Calculated properties

Q: What does PW91 give for Y3Sc2InN6 [P2/m]?
A: The electron band mass is 0.26 m₀.

Q: What does DFT-PBE give for chalcopyrite silver aluminium selenide (external pressure of 1.5 GPa)?
A: The ΔV/V is -2.626 %.

Q: What does DFT-PBE give for Ga2PSb [Ima2]?
A: The mass density is 4.808 g/cm3, the average nearest-neighbor distance is 2.472 Å, the lattice parameter a is 8.292 Å, the unit cell dimension b is 8.306 Å and the c lattice constant is 11.72 Å.

Task: estimate the mBJ result for c-zirconium dioxide (external pressure of 10 GPa).
Answer: electron band mass 1.00 m₀

Q: What does MACE-MPA-0 (machine-learned potential) give for AlB2N3 [Imm2]?
A: The V/N is 7.3 Å3/atom.

Q: What does SCAN give for Cd2STe [P3m1]?
A: The V/N is 29.8 Å3/atom.

Task: estimate the DFT (r2SCAN) result for Mg4MnNi3O8 [R-3m].
Answer: maximum local spin moment 4.500 μB

Q: What does DFT (LDA) give for VReS2Se2 [P-6m2] (remark: doubtful)?
A: The E_f is -0.61 eV/atom.

Task: estimate the r²SCAN+rVV10 result for a sheet of titanium tribromide (TiBr3).
Answer: electron affinity χ 4.92 eV

Task: estimate the SevenNet-l3i5 (machine-learned potential) result for a sheet of Hf2S2SeTe (+1.2% biaxial strain in its plane).
Answer: elastic strain energy 2.525 meV per atom and mean normal membrane stress (tension positive) 0.811 N/m

Task: estimate the DFT (LDA) result for PtSSe3Sn [P3m1] (remark: doubtful: it includes the strain energy of another functional's geometry).
Answer: E_f -0.40 eV/atom

Q: What does r²SCAN+rVV10 give for Fe4LuY [F-43m]?
A: The net magnetic moment μ is 1.21 Bohr magnetons per atom.

Q: What does DFT-PBE give for manganese(II) selenide (MnSe) [I-4m2] (under biaxial strain of -1.2% in the (110) plane)?
A: The relative change in the (110) interplanar spacing is 1.664 %.

Task: estimate the DFT (LDA) result for LiSbTe2 [C2].
Answer: V/N 27.5 Å3/atom

Q: What does PET-OMat-S (machine-learned potential) give for niobium phosphide (NbP) [I4_1md] (under biaxial strain of -2% in the (110) plane)?
A: The elastic strain energy is 17.52 meV per atom and the mean in-plane stress σ_∥ (positive = tensile) is -9.062 GPa.

Task: estimate the MACE-MPA-0 (machine-learned potential) result for Co6Ge3HfSi3 [P-6m2] (+1.5% uniaxial strain parallel to [11-20]).
Answer: V/N 12.7 Å3/atom

As measured, TiO2 (anatase, I41/amd) has a hole mass of 0.8 m_e.
Q: What does DFT-PBE give for TiO2 [Fd-3m] (remark: doubtful)?
A: The directionally averaged hole effective mass (harmonic mean) is 1.312 m₀.

Q: What does DFT-PBE give for anosovite-type tantalum(V) nitride (under biaxial strain of +1.6% in the (001) plane)?
A: The longest N–X distance (X = first-shell neighbor) is 2.300 Å and the relative change in the (001) interplanar spacing is -1.139 %.

Task: estimate the MS2 result for a sheet of MoReSe4.
Answer: DOS near E_F (about ±0.2 eV) 0.460 states/eV per atom

Q: What does DFT-PBEsol give for CdNa2Si [F-43m] (remark: doubtful)?
A: The DOS near E_F (about ±0.2 eV) is 0.068 states/eV per atom.

Q: What does DFT-PBEsol give for CClLaN2 [P2_1/m] (+4.5% biaxial strain parallel to (001), zero out-of-plane strain)?
A: The elastic strain energy is 40.00 meV per atom and the mean in-plane stress σ_∥ (positive = tensile) is 8.226 GPa.

Q: What does DFT (r2SCAN) give for Bi2In2Ni3 [C2/m]?
A: The lattice parameter a is 12.78 Å, the unit cell dimension b is 4.133 Å, the c lattice constant is 5.469 Å, the mass density is 9.985 g/cm3, the average nearest-neighbor distance is 2.619 Å and the interaxial angle β in the conventional cell is 108.5 degrees.

Q: What does DFT-PBE give for vanadium mononitride (VN) [P4/nmm] (external pressure of 8 GPa)?
A: The ΔV/V is -2.539 %.

Task: estimate the DFT-PBEsol result for Ga2GeIn2Te5 [R3m] (under biaxial strain of -1.5% in the (0001) plane).
Answer: DOS near E_F (about ±0.2 eV) 0.420 states/eV per atom and mean in-plane stress σ_∥ (positive = tensile) -0.972 GPa

Task: estimate the DFT-PBEsol result for Ba3CdO12Sn4 [Pmm2] (constrained to the Ba3SrSn4O12 lattice).
Answer: average nearest-neighbor distance 2.176 Å and average Cd-site bond length (12 nearest neighbors) 2.883 Å

Q: What does PET-MAD-S 1.6 (machine-learned potential) give for a sheet of zirconium(IV) sulfide (ZrS2) (uniaxial ε = +0.75% along the shortest lattice translation)?
A: The elastic strain energy is 0.469 meV per atom and the uniaxial stress as force per unit width (positive for tension) is 0.524 N/m.

Task: estimate the PW91 result for AsAuCu2Te4 [P-42m].
Answer: DOS near E_F (about ±0.2 eV) 0.618 states/eV per atom

Q: What does PBE+D3(BJ) give for GaIn3S4 [P3m1]?
A: The mass density is 4.491 g/cm3, the average nearest-neighbor distance is 2.488 Å, the lattice parameter a is 3.800 Å, the c lattice constant is 16.04 Å and the average S-site bond length (3 nearest neighbors) is 2.488 Å.

When unstrained Fe2LuO4 (R-3m) is measured, the net moment is 0.414 μB/atom (a saturated moment, from the magnetisation).
Q: What does DFT-PBE give for Fe2LuO4 [C2/m] (under biaxial strain of -2% in the (001) plane)?
A: The net magnetic moment μ is 0.00 Bohr magnetons per atom.

Task: estimate the DFT-PBEsol result for Cd2Te3Zn [I-4m2] (-2% uniaxial strain parallel to [001]).
Answer: lowest zone-center optical phonon frequency (negative if imaginary) 29.88 cm-1

Task: estimate the PET-OMAD-S (machine-learned potential) result for Hf4N5Zr [Immm] (remark: without LO-TO splitting).
Answer: top zone-centre optical mode 568 cm-1

Q: What does DFT-PBEsol give for AsIn2N [P-4m2] (constrained to the In2NP lattice)?
A: The compression modulus is 106 GPa.